Calculated properties

[PBE] tetragonal indium bismuthide in No. 129, (100) surface, film thickness 4.9 Å (remark: doubtful): average DOS within approximately ±0.2 eV of the Fermi level = 0.223 states/eV per atom
[HSE06] cubic gallium antimonide, (110) surface, film thickness 4.4 Å: ionization potential = 5.27 eV; vs experiment: ionisation energy 4.79 eV (single crystal, (110) face, 1x1 surface)
[PBE] trigonal Pt1 Se1 Te1 in No. 156, 2D sheet, 1 layer thick (remark: doubtful: it includes the strain energy of another functional's geometry): formation energy from the elements = -0.34 eV/atom
[PET-OMAD-S (machine-learned potential)] monoclinic Pb6 S3 Se1 Te2 in No. 12: average volume per atom = 28.6 Å³ per atom
[PBEsol] orthorhombic C3 Hf1 Ta2 in No. 71: average volume per atom = 11.3 Å³ per atom
[PBEsol] trigonal As5 Ga1 In5 Sb1 in No. 156, neutral Ga antisite on the In site (site 5 of 5), 48-atom supercell: average outward displacement of the defect's nearest neighbors = -0.127 angstrom, largest displacement of a host atom = 0.145 angstrom
[PBE] trigonal Al3 N4 Y1 in No. 156, (112̄0) surface, film thickness 4.9 Å: mean nearest-neighbour (NN) spacing = 1.898 angstrom, vertical distance between the film's topmost and bottommost nuclei = 3.937 angstrom, minimum distance between any two atoms = 1.815 angstrom
[RPBE] B2 ScAl, (110) surface, film thickness 11.8 Å: WF = 3.66 eV
[PBEsol] cubic dititanium carbide, neutral C vacancy defect, 24-atom supercell: average DOS within approximately ±0.4 eV of the Fermi level = 0.720 states/eV per atom
[PBE] trigonal Al2 In1 N3 in No. 156, (112̄0) surface, film thickness 4.9 Å: calculated E_gap = 0.76 eV
[r2SCAN] rhombohedral Al2 N1 P1 in No. 160, neutral Li interstitial defect, 28-atom supercell, +0.75% in-plane biaxial strain, (0001)-oriented in the ordered crystal's frame, pure-element reservoirs (remark: doubtful: it includes the strain energy of another functional's geometry): ΔE_f = 0.04 eV
[PBE] defect chalcopyrite CdAl₂Te₄, neutral Al vacancy defect (site 2 of 2), 35-atom cell, chemical potentials of the pure elements: ΔE_f = 3.34 eV
[PBEsol] ordered NiGe₀.₅Si₀.₅, slab model of the (100) surface, with a thickness of about 9 Å: WF = 4.67 eV
[optB88-vdW] P-copper tungsten sulfide, 2D sheet, layer count 4: energy of cleavage = 0.36 J m-2
[LAK] rock-salt CdS in Fm-3m, (001) surface, 8.1 Å film: electron affinity = 4.60 eV; vs experiment: CdS (P63mc): electron affinity 4.8 eV (single crystal, photoemission)
[LAK] sodium chloride, slab model of the (110) surface, approximately 8 Å thick, with Ag on the outermost Na sites: electron affinity = 4.16 eV
[PBE] rock-salt silver chloride, (001) surface, film thickness 16.3 Å (remark: doubtful: it includes the strain energy of another functional's geometry): surface energy γ = 0.10 J m-2
[PBE+D3(BJ)] trigonal S4 Se2 W3 in No. 156, I-on-S substitution (site 2 of 4), 1 in every 16 substituted: a = 3.204 angstrom, length of lattice vector c = 18.77 angstrom, average distance from the dopant site to its 3 nearest neighbors = 2.799 angstrom, relative change in volume per atom = 2.133 %
[rev-vdW-DF2] orthorhombic ordered SnS₀.₅Se₀.₅ in No. 26, 2D sheet, 1 layer thick: mean nearest-neighbour (NN) spacing = 2.655 angstrom, distance between the outermost atomic planes = 2.889 angstrom, a = 4.153 angstrom, b lattice parameter = 4.344 angstrom
[PBE] 3C-SiC in F-43m, (110) surface, 7.7 Å film, hydrogen-capped: surface formation energy with respect to the bulk and H₂ molecules = -0.093 J m-2
[PBE] TiCrC2 in R-3m, (11-20) surface, 7.3 Å film (remark: doubtful): WF = 4.26 eV
[rev-vdW-DF2] rhombohedral Al1 B1 N2 in No. 160, (112̄0) surface, film thickness 4.3 Å: electron affinity = 3.99 eV
[PBE+D3(BJ)] monoclinic Mo1 S4 Ta1 in No. 6, 2D sheet, 1 layer thick: average DOS within approximately ±0.2 eV of the Fermi level = 0.445 states/eV per atom
[PBE+D3(BJ)] trigonal vanadium disulfide in No. 164, 2D sheet, layer count 2: WF = 5.52 eV
[GLLB-SC] monoclinic Mo1 S3 Se1 W1 in No. 6, 2D sheet, 1 layer thick: calculated E_g^dir = 2.301 eV
[PBE] orthorhombic Mo2 Nb1 Ti1 in No. 44, (010) surface, film thickness 6.7 Å: mean nearest-neighbour (NN) spacing = 2.661 angstrom, vertical distance between the film's topmost and bottommost nuclei = 4.393 angstrom, minimum distance between any two atoms = 2.596 angstrom
[r2SCAN] spinel Y₂MgS₄ in No. 227 (remark: doubtful: it includes the strain energy of another functional's geometry): formation energy from the elements = -2.20 eV/atom
[PBEsol] trigonal Al2 As1 Ga1 P2 in No. 156, (112̄0) surface, film thickness 3.9 Å: surface energy γ = 0.72 J m-2
[r²SCAN+D3(BJ)] rhombohedral ordered CdI₁.₅Cl₀.₅ in No. 166, 2D sheet, layer count 2 (remark: doubtful): hole eff. mass (directional harmonic avg.) = 0.617 m_e
[MACE-MPA-0 (machine-learned potential)] quaternary Heusler RuFeCoSi (remark: without LO-TO splitting): highest Γ-point phonon frequency = 297 cm-1
[r2SCAN] rhombohedral C2 Mo1 Ti1 in No. 166: average DOS within approximately ±0.4 eV of the Fermi level = 0.329 states/eV per atom
[PBEsol] monoclinic Ni1 Pd1 Si1 in No. 8, Ge-on-Si substitution (next to 4 Ni and 5 Pd), 1 in every 9 substituted: a = 6.368 angstrom, b lattice parameter = 11.34 angstrom, length of lattice vector c = 3.139 angstrom, average distance from the dopant site to its 9 nearest neighbors = 2.453 angstrom, relative change in volume per atom = 0.650 %